Computed values

Crystal & Symmetry & Case & Method & Remark & Computed energy band gap [eV] & experimental value \\
\hline
Fe$_8$Pt & I4/mmm & (100)-oriented surface, 17.1 Å film & HSE06 & - & 0.00 & - \\
In4AlAs3Sb2 & R3m & (11-20) surface, 8.7 Å film & HSE12 & - & 1.68 & - \\
SrHfPt & P4/nmm & (100)-oriented surface, 11.7 Å film & HSE06 & - & 0.00 & - \\
InSbSe$_2$ & R-3m & - & PBEsol & - & 0.00 & - \\
Ti$_4$Ir$_3$ & - & (10-10)-oriented slab, about 13 Å thick & HISS & - & 0.00 & - \\
CaHF (calcium hydride fluoride) & Pmc2$_1$ & - & HSE06 & - & 5.77 & - \\
Y$_4$TaN$_5$ & I4 & (110)-oriented surface, 5.3 Å film & HSEsol & - & 0.00 & - \\
Nb$_8$Au & I4/mmm & (110)-oriented surface, 20.5 Å film & HSE06 & - & 0.00 & - \\
Ca$_3$Ni$_2$Ga$_4$ & C2/m & (010)-oriented surface, 6.4 Å film & HSE06 & - & 0.00 & - \\
WMoS2Se2 & Pmc21 & - & HSE06+D3(BJ) & - & 1.42 & WMoS2Se2 (alloy, P63/mmc): optical gap 1.74 eV (nanostructure, UV-Vis absorbance) \\
Pt3Zn2 & - & (0001) film, about 11 Å thick ({111} on the underlying cubic axes), with Ir for the outermost Pt & r2SCAN & - & 0.00 & - \\
Sn$_2$Te$_5$ & C2/m & (010)-oriented surface, 10.7 Å film & r2SCAN & - & 0.52 & - \\
SrAg$_2$S$_2$ & I4/mmm & - & DD-r2SCANH & - & 1.68 & - \\
Ba2GaSe & Cmcm & (001) surface, 4.5 Å film & HSE06 & - & 0.50 & - \\
InGa$_3$Al$_2$N$_6$ & C2 & (100)-oriented surface, 14.4 Å film & HSE06 & - & 2.78 & - \\
Bi$_2$Sb$_4$Se$_4$Te$_5$ & Cm & - & HSE06+D3(BJ) & - & 0.35 & - \\
Co$_2$Cu$_2$Al & I4/mmm & (001)-oriented surface, 14.2 Å film & r2SCAN & - & 0.00 & - \\
Sb$_3$Se$_4$ & R-3m & two-dimensional structure, 2 layers & LDA & - & 0.00 & - \\
NpOSe & P4/nmm & - & r2SCAN+SOC & doubtful & 0.00 & - \\
RuRhAlSi & F-43m & (110)-oriented surface, 6.2 Å film & HSE06 & - & 0.00 & - \\
Ta$_6$Zn$_7$ & R-3m & (10-11)-oriented surface, 12.8 Å film & HISS & - & 0.00 & - \\
YRhGe & Pnma & (110)-oriented surface, 7.2 Å film & r2SCAN & - & 0.00 & - \\
Ag$_4$Al$_3$ & Cm & (010)-oriented surface, 5.9 Å film & HISS & - & 0.00 & - \\
Sc$_4$CSeS & Imma & - & r2SCAN & - & 0.00 & - \\